Computed values

At the PBE level, InGa$_2$PAs$_2$ (P3m1) shows an average volume per atom of 24.8 Å³ per atom.

At the PET-MAD-S 1.6+D3(BJ) (machine-learned potential) level, In2GaAl2Sb5 (Imm2) shows an average volume per atom of 30.9 Å³ per atom.

At the PBEsol level, HfSi3O8 (Fmm2) (at 3 GPa) shows an average volume per atom of 19.9 Å³ per atom.

According to PBE, rutile NbO$_2$ has an average volume per atom of 12.0 Å³ per atom. Experimentally, NbO2 (I41/a) has a volume of 11.72 Å³/atom (diffraction).

According to PBEsol, Ag$_2$InScO$_4$ (P$\bar{3}$m1) has an average volume per atom of 14.0 Å³ per atom.

According to PBEsol, Ru2NiAl3 (Cmmm) has an average volume per atom of 12.7 Å³ per atom.

At the r2SCAN+D4 level, WZ InP (uniaxially strained by +1% along [0001]) shows an average volume per atom of 25.6 Å³ per atom. In the lab, unstrained InP (F-43m) shows a volume of 25.41 Å³/atom (diffraction).

At the PET-OMat-S (machine-learned potential) level, CuCr2Se4 (Fd-3m) shows an average volume per atom of 20.0 Å³ per atom. As measured, it has a volume of 19.72 Å³/atom (293 K, diffraction).

According to r2SCAN, γ-CuI (F$\bar{4}$3m) (biaxial ε$_∥$ = -2.25%, (111) plane) has an average volume per atom of 27.0 Å³ per atom. In experiments on unstrained CuI (F-43m), the volume is 29.08 Å³/atom (diffraction).

According to MACE-MPA-0 (machine-learned potential), Al$_2$PSb (R3m) (biaxial ε$_∥$ = -0.5%, (0001) plane) has an average volume per atom of 24.6 Å³ per atom.

According to PBE, Al$_8$P$_7$Sb (Cm) has an average volume per atom of 21.9 Å³ per atom.

According to MS2, CsCl (Pm$\bar{3}$m) (biaxial ε$_∥$ = -4.5%, (110) plane) has an average volume per atom of 33.3 Å³ per atom. Experimentally, unstrained CsCl (Pm-3m) has a volume of 34.84 Å³/atom (diffraction).